How well do first-principles methods describe UAs (Fm-3m)?

Formation energy: calculated: GGA-PBEsol -0.565 eV/atom; r²SCAN -1.149 eV/atom; LDA -0.497 eV/atom; MACE-MPA-0 (machine-learned potential) -0.694 eV/atom | experiment: -234.3 kJ/mol, or -1.214 eV/atom (formation enthalpy, 298.15 K, National Bureau of Standards selected thermochemical value)
Volume: calculated: SevenNet-l3i5 (machine-learned potential) 24.24 Å³/atom; r²SCAN 26.1 Å³/atom; GGA-PBEsol 22.97 Å³/atom; SevenNet-0 (machine-learned potential) 24.22 Å³/atom; r2SCAN-L 26.26 Å³/atom; rVV10 25.08 Å³/atom; LDA 22.31 Å³/atom; MS-PBEl 23.36 Å³/atom; MACE-MPA-0 (machine-learned potential) 24.14 Å³/atom | experiment: 23.96 Å³/atom (diffraction)
Lattice constant a: calculated: GGA-PBEsol 5.685 Å | experiment: 5.77 Å (NaCl type)